{"formula": "InBe₂LiTe₄", "sg": "Pc", "case": "Na at the Be position (Na_Be)", "xc": "r2SCAN, against HSE06's band edges", "defect's deepest level, from the nearer band edge [eV]": 0.28, "defect's acceptor level, above the valence-band top [eV]": 0.28}
{"formula": "Hf₆ON₂ (0001)", "sg": "P3̄1m", "xc": "r2SCAN", "surface energy [J/m²]": 2.08}
{"formula": "CdS₂ in the pyrite structure", "xc": "LDA", "density [g/cm³]": 4.89, "energy above competing phases [meV/atom]": 31}
{"formula": "Sc₅Te₄Se₄", "sg": "P1", "xc": "r2SCAN+rVV10", "computed band gap [eV]": 0.00}
{"formula": "NiMg₁₅O₁₆", "sg": "P4₂/mmc", "xc": "r2SCAN0", "density [g/cm³]": 3.82}
{"formula": "BeCu₂SiTe₄", "sg": "I4̄2m", "xc": "HSE06+D3", "magnetic moment [μB per atom]": 0.00}
{"formula": "Sn₂RuSc₃LaSr", "sg": "Pnma", "case": "N at an interstitial site (Nᵢ)", "xc": "r2SCAN", "binding energy of one added N atom [eV]": 2.65, "volume that one added N atom takes up [Å³]": 5.8, "change of the cell's net moment with one N atom added [μB]": 0.00}
{"formula": "Cs2Ni33Ge15", "sg": "P4/mmm", "xc": "r2SCAN+rVV10", "density [g/cm³]": 8.35, "energy above competing phases [meV/atom]": 66, "cohesive energy [eV/atom]": 4.70, "states at Fermi level [per eV per atom]": 0.36}
{"formula": "Ti3Cu2ZnAl6", "sg": "P4/mmm", "case": "(113) surface", "xc": "RPBE", "adsorption energy of H by RPBE [eV]": -0.47}
{"formula": "Sc₂O₂S", "sg": "P2₁/m", "measured": "Sc2O2S (P63/mmc): volume = 13.43 Å³/atom (diffraction)", "xc": "r2SCAN", "volume [Å³ per atom]": 14.7}
{"formula": "Pd6B", "sg": "Pmn21", "xc": "r2SCAN", "bulk modulus [GPa]": 172}
{"formula": "Bi₇Cu₈GaP₁₆Se₄₈", "sg": "C2", "xc": "HSE06+D3", "volume [Å³ per atom]": 23.1}
{"formula": "Ir₈K₂₄O₃₃", "sg": "Amm2", "xc": "r2SCAN", "mass that the first step gives off as O2 [%]": 0.5}
{"formula": "Y₃SrSi₄", "sg": "Pmmn", "xc": "PBEsol", "density [g/cm³]": 4.34, "energy above competing phases [meV/atom]": 19, "states at Fermi level [per eV per atom]": 0.49}
{"formula": "Sc2WSi2", "sg": "P4/mbm", "xc": "r2SCAN", "shear modulus [GPa]": 102, "Young's modulus [GPa]": 246}
{"formula": "Sr₄NaO₄F", "sg": "I4/m", "xc": "PBEsol", "formation energy [eV per atom]": -2.75}